{"compound": "CdHgZnTe3", "space_group": "Imm2", "system": "(010) surface, 6.9 Å film", "method": "LDA", "calculated smallest valence-to-conduction band gap at the same k-point [eV]": 1.051}
{"compound": "(11-20) ordered GaAs0.5Sb0.5 surface", "space_group": "P3m1, No. 156", "system": "6.3 Å film", "method": "GGA-PBE", "average nearest-neighbor distance ⟨dNN⟩ [Å]": 2.530, "slab thickness d between the centres of the outermost atoms [Å]": 4.895, "shortest interatomic distance [Å]": 2.459}
{"compound": "CaAl2Si2", "space_group": "P-3m1", "system": "(11-20) surface, 6.2 Å film", "method": "GGA-PBEsol", "DOS within ~0.2 eV of EF [states/eV per atom]": 0.287}
{"compound": "AlWNbC", "space_group": "P63mc, No. 186", "system": "neutral antisite aluminum on the tungsten sublattice (AlW), 32-atom cell, from the pure elements", "method": "GGA-PBE", "remark": "doubtful: it includes the strain energy of another functional's geometry", "E_f [eV]": 0.7}
{"compound": "(001) Mo2WSi6 surface", "space_group": "C222, No. 21", "system": "6.6 Å film", "method": "GGA-PBE", "remark": "doubtful: it includes the strain energy of another functional's geometry", "γ_surf [J/m^2]": 2.0}
{"compound": "MgCdCr4Se8", "space_group": "F-43m", "method": "LDA", "net magnetic moment μ [Bohr magnetons per atom]": 0.9}
{"compound": "HfZrSi2O8", "space_group": "I-4", "system": "neutral Si vacancy (site 1 of 2), 24-atom cell", "method": "GGA-PBE", "remark": "doubtful", "highest spin moment of any atom [μ_B]": 0.430}
{"compound": "AlGa2In2Sb5", "space_group": "R3m, No. 160", "method": "GGA-PBE", "mean atomic volume [Å3/atom]": 33}
{"compound": "(111) vacancy-ordered double perovskite HfCs2Cl6 surface", "system": "11.9 Å film", "method": "GGA-PBE", "calculated energy gap [eV]": 4.3, "experiment": "bulk HfCs2Cl6 (Fm-3m): optical gap = 5.6 eV (powder, photoluminescence excitation maximum of the intrinsic 375 nm emission)"}
{"compound": "NiCoCs2Cl6", "space_group": "P-3m1, No. 164", "system": "neutral chlorine vacancy defect (VCl), 30-atom cell, from the pure elements", "method": "GGA-PBE", "E_f [eV]": 1.8}
{"compound": "YNa3Cl6", "space_group": "R-3, No. 148", "method": "GGA-PBEsol", "heat of formation [eV atom⁻¹]": -2.1}
{"compound": "AlGa2P3", "space_group": "I-4m2, No. 119", "system": "neutral aluminum vacancy defect (VAl), 30-atom cell, from the pure elements", "method": "SevenNet-0 (machine-learned potential)", "E_f [eV]": 3.4}
{"compound": "ScNaSTe", "space_group": "R3m, No. 160", "method": "GGA-PBEsol", "Debye characteristic temperature from elastic data [K]": 307.7}
{"compound": "Ga4Te3Se", "space_group": "P3m1", "system": "neutral Ga-on-Te antisite (site 1 of 3), under +2.25% of biaxial strain in the (0001) plane, 32-atom cell, from the pure elements", "method": "PBE+D3(BJ)", "E_f [eV]": 2.0}
{"compound": "V2RuFe", "space_group": "P4/mmm", "system": "(110) surface, 6.2 Å film", "method": "GGA-PBEsol", "workfunction [eV]": 4.8}
{"compound": "HfSTe", "space_group": "P3m1, No. 156", "system": "nanosheet, 1 layer", "method": "SevenNet-l3i5 (machine-learned potential)", "remark": "doubtful: it includes the strain energy of another functional's geometry", "heat of formation [eV atom⁻¹]": -1.2}
{"compound": "(11-20) SnHgCO surface", "space_group": "R3m, No. 160", "system": "3.6 Å film", "method": "GGA-PBE", "electron affinity (EA) [eV]": 4.5}
{"compound": "Sn7AlTe8", "space_group": "Fmm2, No. 42", "system": "close pair", "method": "GGA-PBEsol", "shortest Al–Al distance [Å]": 4.353}
{"compound": "PbBr2", "space_group": "P63mc", "system": "sheet, 2 layers", "method": "HSE03", "ionization potential (IP) [eV]": 7.5}
{"compound": "(010) ordered GeS0.2Te0.8 surface", "space_group": "Cm, No. 8", "system": "8.1 Å film", "method": "r²SCAN", "electron affinity (EA) [eV]": 4.0}
{"compound": "Ta2LiNaO6", "space_group": "R3, No. 146", "system": "magnesium on the lithium site (MgLi), 1 in 4", "method": "GGA-PBEsol", "lattice constant a [Å]": 5.347, "lattice parameter c [Å]": 13.76, "doped-site bond distance d_avg, averaged over the 6 nearest neighbours [Å]": 2.165, "atomic volume change ΔΩ/Ω0 [%]": 0.239}
{"compound": "(110) CuLi2Ge surface", "space_group": "F-43m, No. 216", "system": "6.4 Å film", "method": "GGA-PBE", "γ_surf [J/m^2]": 0.9}
{"compound": "(11-20) PbTaS2 surface", "space_group": "P63/mmc, No. 194", "system": "4.9 Å film", "method": "r2SCAN+rVV10", "workfunction [eV]": 4.3}
{"compound": "MoWS2Se2", "space_group": "Cm, No. 8", "method": "LDA", "calculated energy gap [eV]": 0.7, "experiment": "MoWS2Se2 (alloy, P63/mmc): optical gap = 1.74 eV (nanostructure, UV-Vis absorbance)"}